Calculated properties

HfRuSr2O6 (space group I4/m) by DFT-LDA => DOS near E_F (about ±0.2 eV) 0.327 states/eV per atom, spin polarization around the Fermi energy -57.20 %, maximum spin magnetic moment on a single atom 1.334 μB
MgSiP2 (space group Pna21) by MACE-MPA-0 (machine-learned potential) => E_f -0.44 eV per atom
Co3GdB2 (space group P6/mmm), -3% uniaxial strain along [0001] by SevenNet-l3i5 (machine-learned potential) => energy relative to the unstrained structure 3.427 meV/atom, σ_uniaxial (tensile > 0) -3.241 GPa
Sn2GeSi3N8 (space group Pm), -3% biaxial strain in the (010) plane by PET-OMat-S (machine-learned potential) => energy relative to the unstrained structure 23.32 meV/atom, avg. in-plane stress (+ = tension) -9.827 GPa
In8Te3Se3S2 (space group Pm) by rSCAN => CBM effective mass 0.12 m₀
ZnSnSSe (space group P4/mmm) by DFT (PBEsol) => DOS near E_F (about ±0.2 eV) 0.229 states/eV per atom, avg. Fermi velocity v_F 8.307 10⁵ m/s
Hg2SSe (space group P3m1) by Stillinger-Weber (force field) => mean atomic volume 26.6 Å3/atom
Ga2Al2AsSb3 (space group R3m) by PET-OMat-S (machine-learned potential) => Hill shear modulus 30.35 GPa, E_Hill 75.72 GPa, second-order elastic constant C11 95.60 GPa, second-order elastic constant C12 30.07 GPa, second-order elastic constant C13 23.54 GPa, second-order elastic constant C33 104.4 GPa
AlGaIn2P4 (space group P3m1), P3m1 order with 20% unlike pairs by DFT (PBE) => calculated energy band gap 0.68 eV [observed: Al0.25Ga0.25In0.5P (alloy, F-43m): band gap = 2.25 eV (disordered alloy, at direct-indirect crossover composition)]
monoclinic Na2CO3, +1% uniaxial strain along [001] by mBJ => CBM effective mass 3.36 m₀
Cu2SrB2O6 (space group I4/mcm) by PET-OMat-S+D3(BJ) (machine-learned potential) (remark: not the ground state) => mean atomic volume 12.3 Å3/atom [observed: volume = 12.25 Å³/atom (diffraction)]
Ta2GeTe (space group Imm2), -1.5% biaxial strain in the (010) plane by DFT (PBEsol) => cell parameter a 3.473 Å, b 3.670 Å, c 11.74 Å, D_calc 12.48 g cm⁻³, mean nearest-neighbour distance 2.651 Å, shortest Ge nearest-neighbour distance 2.606 Å
Nb4MoCN4 (space group R3m) by PET-OMat-S (machine-learned potential) => second-order elastic constant C44 133.5 GPa, Poisson's ratio (Hill) 0.344, polycrystalline longitudinal sound velocity 6.535 km/s, speed of sound (shear waves, polycrystal) 3.184 km/s, θ_D from the mean sound velocity 478.4 K
Sn8AuPd (space group C222) by DFT (PBE) => mean atomic volume 25.6 Å3/atom
RuPtCu2Al8 (space group C222), -2.25% biaxial strain in the (001) plane, other dimensions held by DFT (PBEsol) => DOS near E_F (about ±0.4 eV) 0.404 states/eV per atom, energy relative to the unstrained structure 15.04 meV/atom, avg. in-plane stress (+ = tension) -7.485 GPa
ZrHfBa2O6 (space group P4/mmm), -0.5% uniaxial strain along [110] by DFT (PBEsol) => cell parameter a 4.157 Å, c 8.337 Å, D_calc 7.380 g cm⁻³, mean nearest-neighbour distance 2.246 Å, shortest Ba nearest-neighbour distance 2.930 Å, maximum first-shell bond length around barium 2.950 Å
SiGeO4 (space group P21) by HSE06 hybrid DFT => calculated energy band gap 6.19 eV
ZrNb3Mo2C3 (space group P3m1) by r2SCAN meta-GGA => DOS near E_F (about ±0.2 eV) 0.484 states/eV per atom
NiCoGeSi (space group Pmn21) by SevenNet-0 (machine-learned potential) => compression modulus 162 GPa
ZnCd3S4 (space group P-43m), +1% biaxial strain in the (001) plane by Stillinger-Weber (force field) => softest optical mode frequency at q = 0 (negative if unstable) 129.0 cm-1
Te2MoO9 (space group P4/mmm) by DFT (PBEsol) => E_f -1.17 eV per atom
Pt3Ge (space group Fm-3m), at 15 GPa by rVV10 => calculated energy band gap 0.00 eV
SnSiO4 (space group Cmmm), +1.5% biaxial strain in the (010) plane by DFT (PBEsol) => cell parameter a 6.370 Å, b 6.416 Å, c 3.001 Å, D_calc 5.709 g cm⁻³, mean nearest-neighbour distance 1.863 Å, shortest Sn nearest-neighbour distance 2.049 Å
IrPd5GeSi2 (space group Amm2) by PET-OMat-S (machine-learned potential) => compression modulus 168 GPa